Compound  Symmetry  Case  Theory  Remark  Result  experiment
orthorhombic GeSe  -  -  rev-vdW-DF2  -  volume 24 Å³/atom  volume 22.57 Å³/atom (diffraction)
B2 CoFe  #221  -  GGA-PBE  -  density of states within about 0.2 eV of the Fermi level 0.819 states/eV per atom; mean Fermi velocity 3.587 10⁵ m/s; spin polarisation near the Fermi level -68.54 %; largest spin moment on one atom 2.621 μB  ordered moment 2.9 μB (for Fe)
rutile SnO₂  #136  (110) biaxial strain, ε = -1.2%  GGA-PBEsol  -  lattice constant a 4.752 Å; lattice constant c 3.173 Å; density 6.986 g/cm³; mean distance to the nearest neighbour 2.048 Å; shortest distance from Sn to its first shell of neighbours 2.038 Å; longest distance from Sn to its first shell of neighbours 2.070 Å  unstrained SnO2 (cassiterite, P42/mnm): density 6.9 g/cm³ (average for mineral); unstrained SnO2 (rutile, P42/mnm): a = 4.734, c = 3.185 Å
Ga2Al2As3Bi  Pm  -0.5% uniaxial strain along [100]  PET-MAD-S 1.6+D3(BJ) (machine-learned potential)  -  volume 25 Å³/atom  -
Na-Cd compound NaCd₁₃  #226  -  PET-OMat-S (machine-learned potential)  without LO-TO splitting  highest zone-center phonon frequency 142 cm-1  -
Mo-Pt-Ni-Cu compound Mo₉PtNiCu  #99  -  MACE-MPA-0 (machine-learned potential)  -  formation energy 0.1 eV/atom  -
ZrNb2C3  P-3m1  -  r²SCAN  -  density of states within about 0.2 eV of the Fermi level 0.283 states/eV per atom  -
NbAlP2  P3m1  at 12 GPa  PET-OMAD-S (machine-learned potential)  -  volume 17 Å³/atom  -
Pd₃Ge₂ (palladium germanide)  #187  -  GGA-PBEsol  -  formation energy -0.3 eV/atom  -
Pd-Au-Sn compound Pd₂Au₇Sn₃  #156  -  PET-OMat-S (machine-learned potential)  -  elastic constant C11 126.8 GPa; elastic constant C12 101.7 GPa; elastic constant C13 79.98 GPa; elastic constant C33 109.2 GPa; elastic constant C44 4.89 GPa  -
KLaZr2O6  Amm2  -  SevenNet-l3i5+D3(BJ) (machine-learned potential)  -  lowest optical phonon at the zone centre (negative if imaginary) -35.55 cm⁻¹  -
CrSi₂ (chromium silicide)  #139  -  r²SCAN+rVV10  -  bulk modulus 220 GPa  CrSi2 (P6222): bulk modulus 172 GPa (single crystal)
rock-salt AgCl  #225  +3% uniaxial strain parallel to [001]  r²SCAN  -  static dielectric constant 13  unstrained AgCl (Fm-3m): static permittivity 11.2 (293 K, at 10 kHz)
Pd-Ni compound PdNi  #164  (0001) biaxial strain, ε = -1%  GGA-PBEsol  -  density of states within about 0.2 eV of the Fermi level 1.944 states/eV per atom; mean Fermi velocity 2.160 10⁵ m/s; spin polarisation near the Fermi level -72.79 %; largest spin moment on one atom 0.784 μB; energy relative to the unstrained cell 2.549 meV/atom; mean in-plane stress, positive in tension -3.248 GPa  -
MgCdPb2O4  P4mm  -  LDA (VWN)  -  theoretical band gap 1.0 eV  -
SnSi₅ (tin silicide)  #12  -  PET-MAD-S 1.6 (machine-learned potential)  -  volume 22 Å³/atom  -